DFT results

According to DFT-PBEsol, the (010) surface of TiO2 (space group Pnma) (5.6 Å film) has an E<sub>vac</sub> − E<sub>VBM</sub> of 7.87 eV. Measurements on TiO2 (phase not stated) find an ionisation energy of 7.3 eV. According to DFT-PBEsol, the (010) surface of In2Ga2AlP5 (space group Imm2) (4.0 Å film) has an average nearest-neighbor distance ⟨d<sub>NN</sub>⟩ of 2.336 Å, a slab thickness d between the centres of the outermost atoms of 4.826 Å and a minimum interatomic distance of 2.281 Å. According to HSE06@PBE, the ordered Si<sub>0.5</sub>Ge<sub>0.5</sub>(001) surface (space group Pmma) (11.0 Å film, hydrogen-capped) has an E<sub>vac</sub> − E<sub>VBM</sub> of 5.09 eV. At the r²SCAN+rVV10 level, an ultrathin sheet of lead(IV) fluoride (space group I4/mmm) (3 layers) (remark: doubtful) shows a harmonic mean of the directional hole effective masses of 7.698 mₑ. At the DFT (LDA) level, a neutral vacant S site (Va<sub>S</sub>) in a sheet of GeSSe (36-atom cell) shows a total spin moment per cell of 0.000 μ_B and a highest spin moment of any atom of 0.000 μ_B. According to DFT-PBEsol, the Ti<sub>2</sub>CoAuGe<sub>2</sub>(100) surface (space group Pmn2<sub>1</sub>) (7.6 Å film) has an EA of 4.60 eV. At the DFT-r2SCAN level, the orthorhombic indium(II) sulfide(010) surface (space group Pnnm) (10.7 Å film) shows a surface formation energy of 0.95 J/m^2. According to DFT-PBE, LiRuGa<sub>2</sub> (space group Fm-3m) has a V/N of 14.0 Å^3/atom. As measured, it has a volume of 14.03 Å³/atom (diffraction). At the DFT-PBEsol level, CsCl-type cobalt monosilicide (space group Pm-3m) shows a density of states N(E) averaged over approximately E<sub>F</sub> ± 0.4 eV of 0.701 states/eV per atom, a near-E<sub>F</sub> spin polarization of -32.39 % and a highest spin moment of any atom of 0.473 μ_B. At the DFT (LDA) level, a neutral O vacancy (4-fold site) in NbZrO4 (space group P-4m2) (under -2.4% of biaxial strain in the (001) plane, 24-atom cell) (remark: doubtful) shows a density of states N(E) averaged over approximately E<sub>F</sub> ± 0.4 eV of 0.365 states/eV per atom. According to PBE+D3(BJ), a sheet of InOCl (space group Pmmn) (1 layer) has an energy of cleavage of 0.21 J/m^2. At the PBE+D3(BJ) level, Bi<sub>3</sub>SbTe<sub>6</sub> (space group Cm) shows a cell length a of 7.549 Å, a unit-cell parameter b of 4.358 Å and a cell length c of 20.26 Å.